| Formula | Symmetry | System | lab value | Functional | Average volume per atom [Å3/atom] |
|---|---|---|---|---|---|
| cubic perovskite CaMoO3 | Pm-3m | at 12 GPa | CaMoO3 (Pnma) at ambient pressure: volume = 11.84 Å³/atom (diffraction) | PBEsol | 11 |
| trigonal In2NP | P3m1 | at 1.5 GPa | - | PET-OMat-S (machine-learned potential) | 21 |
| body-centered cubic Mo | - | - | volume = 15.59 Å³/atom (diffraction) | PBE | 16 |
| monoclinic Al2NAs | Cm | - | - | PBEsol | 16 |
| ZrTiNbN3 | Imm2 | +1.6% biaxial strain in the (001) plane | - | RPBE | 11 |
| triclinic AuO2F6 | P-1 | at 4.5 GPa | AuO2F6 (P-1) at ambient pressure: volume = 13.06 Å³/atom (diffraction) | vdW-DF-C09 | 11 |
| epsilon-Ni3N | - | biaxially strained by +2% in the (0001) plane | - | PBE+rVV10L | 10 |
| trigonal ordered Si0.5Ge0.5 | P3m1 | under uniaxial strain of +2.4% in the [11-20] direction | - | PBE | 22 |
| rhombohedral PbSi4C3Ge2 | R3m | at 4 GPa | - | r²SCAN+rVV10 | 15 |
| tetragonal SnGeSeTe | P4mm | under uniaxial strain of -1.5% in the [100] direction | - | PBE | 29 |
| RuCo2NiSi8 | P2/m | +1% biaxial strain in the (001) plane | - | PBEsol | 13 |
| orthorhombic Hf2Ba2O5S | Pmmm | at 9 GPa | - | PBE | 16 |
| rhombohedral Mg2AsI | R3m | at 2 GPa | - | revTPSS | 30 |
| tetragonal Nb2O5 | I4/mmm | - | Nb2O5 (C2/c): volume = 11.91 Å³/atom (diffraction) | r2SCAN | 19 |
| Ba2HfO4 | I4/mmm | - | - | MACE-MPA-0 (machine-learned potential) | 17 |
| tetragonal NiIrMn6N2 | P4/mmm | at 5 GPa | - | MACE-MPA-0 (machine-learned potential) | 10 |
| corundum-type Ti2O3 | R-3c | under uniaxial strain of +0.5% in the [0001] direction | unstrained Ti2O3 (R-3c): volume = 10.53 Å³/atom (diffraction) | GFN1-xTB (tight binding) | 9 |
| tetragonal Zr2PbSrO6 | I-42m | - | - | SevenNet-l3i5 (machine-learned potential) | 15 |
| rutile RuO2 | - | under uniaxial strain of -0.5% in the [001] direction | unstrained RuO2 (P42/mnm): volume = 10.46 Å³/atom (diffraction) | optB88-vdW | 11 |
| tetragonal CdKSb | P4/nmm | under uniaxial strain of +1.5% in the [110] direction | - | PBEsol | 31 |
| trigonal Sr3O2S | P-3m1 | - | - | MACE-MPA-0 (machine-learned potential) | 21 |
| rhombohedral Zr3O | R32 | under uniaxial strain of -1% in the [11-20] direction | unstrained Zr3O (R-3c): volume = 17.83 Å³/atom (diffraction) | LDA | 17 |
| trigonal GaIn4B3N8 | P3m1 | - | - | r2SCAN | 11 |
| TiNbO4 | P-4m2 | at 7.5 GPa | - | PBE | 10 |